Zn3Mo2N4 (#156)
functional: r²SCAN
E_f: -0.36 eV/atom

LaBiPdS5 (#4)
functional: r2SCAN+rVV10
E_f: -1.02 eV/atom

Cs4BaI6 (R-3c)
functional: SCAN
E_f: -1.82 eV/atom

AlTi3N5 (#6)
functional: r²SCAN
E_f: -1.60 eV/atom

MnGaB (#13)
functional: r²SCAN
E_f: -0.27 eV/atom

Zn9Ti3V4N16 (#81)
functional: r²SCAN
E_f: -0.78 eV/atom

LiMnSb (#129)
functional: r2SCAN+rVV10
E_f: -0.47 eV/atom

SrV2O4Se2 (#1)
functional: r²SCAN
E_f: -2.17 eV/atom

molybdenum triselenide (#189)
functional: r2SCAN+rVV10
E_f: -0.30 eV/atom

Si3O4 (P2)
functional: r²SCAN
E_f: -2.55 eV/atom

Cr4AlC3 (P63/mmc)
functional: r²SCAN
E_f: -0.02 eV/atom

BiNbSbSe6 (#1)
functional: r2SCAN+rVV10
E_f: -0.51 eV/atom

VS2F (Cmcm)
functional: r2SCAN+rVV10
E_f: -1.54 eV/atom

Au5VO4 (#2)
functional: r2SCAN+U
E_f: -0.81 eV/atom

Bi4Se5 (P-3m1)
functional: r2SCAN+rVV10
E_f: -0.40 eV/atom

Co2Te3 (#148)
functional: GGA-PBEsol
E_f: -0.21 eV/atom

SrIn2ZrN4 (#121)
functional: r²SCAN
E_f: -0.69 eV/atom

barium dichloride (#141)
functional: r2SCAN+rVV10
E_f: -2.84 eV/atom
expt.: BaCl2 (Pnma): formation enthalpy -858.5 kJ/mol (298 K, experimental value from the JANAF tables)

MgIn2GeO6 (#146)
functional: r2SCAN+U
E_f: -2.15 eV/atom

BaNb2Ni (#38)
functional: r²SCAN
E_f: -0.09 eV/atom

Co3ZrO5 (#186)
functional: r2SCAN+U
E_f: -2.02 eV/atom

NiNb2N3 (P63/mcm)
functional: r²SCAN
E_f: -0.85 eV/atom

Sc2RhO5 (#13)
functional: r²SCAN
E_f: -2.63 eV/atom

sodium manganese(III) oxide (#59)
functional: r2SCAN+U
E_f: -2.05 eV/atom